crystal	space group	case	functional	remark	result	experiment
wolframite-type NiMoO4	No. 13	(001)-plane biaxial strain: -1%	r²SCAN	not the ground state	max. atomic spin moment ms 1.639 μB; elastic strain energy 1.913 meV/atom; mean in-plane normal stress in the tension-positive convention -2.934 GPa	unstrained NiMoO4 (C2/m): ordered moment 1.45 μB (for Ni, 1.5 K, neutron powder diffraction)
CoPtF6	R-3	+1.6% biaxial strain in the (10-10) plane, other dimensions held	HSE06	-	max. atomic spin moment ms 2.743 μB; elastic strain energy 1.989 meV/atom; mean in-plane normal stress in the tension-positive convention 1.489 GPa	-
Mn2GeTe4	I-42m	-	PBEsol+U	-	max. atomic spin moment ms 4.384 μB	-
VSCl	No. 12	-	r2SCAN+D3(BJ)	-	max. atomic spin moment ms 1.831 μB	-
MnZnSe2	No. 115	-	rVV10	-	max. atomic spin moment ms 3.956 μB	-
VS2	No. 160	uniaxial [1-100] strain of -3.6%	HSE06+D3(BJ)	-	max. atomic spin moment ms 0.999 μB; elastic strain energy 12.63 meV/atom; longitudinal stress in uniaxial tension (+) or compression (−) -6.919 GPa	-
Mn6SSe2Te3	No. 6	with the lattice vectors of Mg6SSe2Te3	r2SCAN+rVV10	-	max. atomic spin moment ms 4.579 μB	-
Ba2LaRuO6	No. 148	-	PBEsol	not the ground state; doubtful: differences from other cells or methods may come from unequal k-meshes, smearings or other settings	max. atomic spin moment ms 1.486 μB	Ba2LaRuO6 (P-1): ordered moment 1.96 μB (powder, for Ru, neutron diffraction)
Gd2Si2O7	C2/m	+1.5% biaxial strain in the (100) plane	PBEsol+U	-	max. atomic spin moment ms 6.848 μB	-
VPb2Br6	No. 12	with the lattice vectors of VPb2I6	r2SCAN+rVV10	-	max. atomic spin moment ms 2.715 μB	-
NiCN2	No. 166	-	PBEsol+SOC	-	max. atomic spin moment ms 1.232 μB; largest orbital moment magnitude on any atom 0.126 μB	-
NaVI3	No. 194	-	HSE06	not the ground state	max. atomic spin moment ms 2.805 μB	-
Ga2FeAsS3	No. 8	-	MGGAC	not the ground state	max. atomic spin moment ms 3.841 μB	-
AlFeB2O6	No. 148	-	r2SCAN+rVV10	not the ground state	max. atomic spin moment ms 4.138 μB	-
rutile VO2	No. 136	under biaxial strain of +1.5% in the (110) plane, other dimensions fixed	HSE06	-	max. atomic spin moment ms 0.903 μB; elastic strain energy 9.382 meV/atom; mean in-plane normal stress in the tension-positive convention 9.938 GPa	-
GeCu2O4	No. 70	(110)-plane biaxial strain: +1%	r²SCAN	-	max. atomic spin moment ms 0.685 μB; elastic strain energy 1.112 meV/atom; mean in-plane normal stress in the tension-positive convention 1.633 GPa	unstrained GeCu2O4 (I41/amd): ordered moment 0.89 μB (for Cu, 2 K, neutron powder diffraction)
SrMnF6	No. 166	-	LDA+U	-	max. atomic spin moment ms 2.869 μB	-
TiNiIrSn	No. 119	-	r²SCAN	-	max. atomic spin moment ms 0.615 μB	-
NiRe2O8	No. 164	under biaxial strain of +3% in the (0001) plane, other dimensions fixed	RS-DDH	-	max. atomic spin moment ms 1.787 μB	-
Ba2TiMnO6	No. 225	with the lattice vectors of Ba2ZrMnO6	WC	-	max. atomic spin moment ms 2.646 μB	-
Mn3ZnS2Te2	Pm	+3.6% shear strain between [001] and [010]	r²SCAN	-	max. atomic spin moment ms 4.387 μB; elastic strain energy 1.257 meV/atom; shear stress 0.444 GPa	-
K2RuClBr5	No. 107	-	r²SCAN	doubtful: it relaxed to a cell whose proportions differ from the given one's by over 8%	max. atomic spin moment ms 1.455 μB	-
InFeF6	No. 2	-	r2SCAN+rVV10	-	max. atomic spin moment ms 4.186 μB	-
V3GaO8	No. 8	uniaxial [010] strain of -2.4%	r2SCANh	doubtful: the cell isn't fully relaxed	max. atomic spin moment ms 0.756 μB; elastic strain energy 4.939 meV/atom; longitudinal stress in uniaxial tension (+) or compression (−) -5.477 GPa	-